Calculated properties

Crystal; Space group; Case; Method; Result; observed
calcium manganese rhodium phosphide CaMnRhP2; I-4m2, no. 119; -; PBEsol; "cell length a 3.937 Å; c-axis lattice parameter 9.645 Å; D_calc 5.772 g cm⁻³; ⟨d_NN⟩ 2.436 Å"; -
TaNb10; C2/m; -; r²SCAN; "cell length a 16.80 Å; b-axis length 3.296 Å; c-axis lattice parameter 7.408 Å; D_calc 9.321 g cm⁻³; ⟨d_NN⟩ 2.847 Å; interaxial angle β in the conventional cell 105.5 degrees"; -
manganese copper arsenide MnCu5As; P4/mmm, no. 123; at 10 gigapascals; r²SCAN; "cell length a 3.645 Å; c-axis lattice parameter 6.714 Å; D_calc 8.332 g cm⁻³; ⟨d_NN⟩ 2.448 Å; minimum first-shell coordination distance d_min of As 2.407 Å; maximum first-shell As–neighbour separation r_max 2.407 Å"; -
Mn-Pt-Ni-Ga compound MnPtNiGa; F-43m, no. 216; -; PBEsol; "cell length a 5.951 Å; D_calc 11.93 g cm⁻³; ⟨d_NN⟩ 2.577 Å; minimum first-shell coordination distance d_min of Ni 2.577 Å; maximum first-shell Ni–neighbour separation r_max 2.577 Å"; -
titanium rhodium zinc germanide TiRh4Zn2Ge; P4/mmm, no. 123; -; r²SCAN; "cell length a 4.210 Å; c-axis lattice parameter 6.138 Å; D_calc 10.12 g cm⁻³; ⟨d_NN⟩ 2.592 Å; minimum first-shell coordination distance d_min of Ti 2.631 Å; maximum first-shell Ti–neighbour separation r_max 2.631 Å"; -
Nb-Pb compound Nb10Pb7; P-31m, no. 162; biaxially strained by -1.6% in the (0001) plane; r²SCAN; "cell length a 8.143 Å; c-axis lattice parameter 6.210 Å; D_calc 11.08 g cm⁻³; ⟨d_NN⟩ 2.845 Å; minimum first-shell coordination distance d_min of Pb 2.861 Å; maximum first-shell Pb–neighbour separation r_max 3.835 Å"; -
Sc-Rh-Pt compound Sc3Rh2Pt; P4/mmm, no. 123; biaxially strained by -1% in the (001) plane; r²SCAN; "cell length a 3.196 Å; ⟨d_NN⟩ 2.787 Å"; -
Sr3V2O8 (strontium orthovanadate); C2, no. 5; -; PBEsol; "cell length a 9.679 Å; b-axis length 5.577 Å; c-axis lattice parameter 7.415 Å; D_calc 4.538 g cm⁻³; ⟨d_NN⟩ 1.882 Å; interaxial angle β in the conventional cell 115.7 degrees"; -
HfN (hafnium(III) nitride); P63/mmc, no. 194; -; r²SCAN; "cell length a 3.144 Å; c-axis lattice parameter 5.427 Å; D_calc 13.76 g cm⁻³; ⟨d_NN⟩ 2.266 Å; minimum first-shell coordination distance d_min of Hf 2.266 Å; maximum first-shell Hf–neighbour separation r_max 2.266 Å"; HfN (cubic, Fm-3m): density = 13.9 g/cm³
LiLa2O3H; Immm; -; HSE06; "cell length a 3.555 Å; b-axis length 3.758 Å; c-axis lattice parameter 12.85 Å; D_calc 6.455 g cm⁻³; ⟨d_NN⟩ 2.112 Å; minimum first-shell coordination distance d_min of H 1.778 Å"; a = 3.572, b = 3.764, c = 12.979 Å (on the paper's own axes), density = 6.4 g/cm³ (orthorhombic, approximate value)
Pt-Ni-Ti-Al compound Pt2Ni3TiAl6; Amm2, no. 38; -; r²SCAN; "cell length a 2.844 Å; b-axis length 6.602 Å; c-axis lattice parameter 17.16 Å; D_calc 7.998 g cm⁻³; ⟨d_NN⟩ 2.523 Å; minimum first-shell coordination distance d_min of Pt 2.584 Å"; -
iron palladium antimonide FePd5Sb; P4/mmm, no. 123; -; PBEsol; "cell length a 3.914 Å; c-axis lattice parameter 7.318 Å; D_calc 10.51 g cm⁻³; ⟨d_NN⟩ 2.669 Å; minimum first-shell coordination distance d_min of Sb 2.656 Å; maximum first-shell Sb–neighbour separation r_max 2.656 Å"; -
Cd5HgS3Se3; P3m1; -; r²SCAN; "cell length a 4.260 Å; c-axis lattice parameter 20.84 Å; D_calc 5.557 g cm⁻³; ⟨d_NN⟩ 2.580 Å"; -
Al7P6Sb; Cm; at 2 GPa; r²SCAN; "cell length a 12.95 Å; b-axis length 3.909 Å; c-axis lattice parameter 11.72 Å; D_calc 2.791 g cm⁻³; ⟨d_NN⟩ 2.369 Å; minimum first-shell coordination distance d_min of Sb 2.569 Å"; -
Zr3TiPt4Pd8; I4/mmm; -; r²SCAN; "cell length a 7.916 Å; c-axis lattice parameter 8.055 Å; D_calc 12.85 g cm⁻³; ⟨d_NN⟩ 2.777 Å"; -
Ge2SbTe2Se; Pm; -; r2SCAN+rVV10; "cell length a 8.508 Å; b-axis length 3.890 Å; c-axis lattice parameter 10.40 Å; D_calc 5.802 g cm⁻³; ⟨d_NN⟩ 2.661 Å; interaxial angle β in the conventional cell 90.13 degrees"; -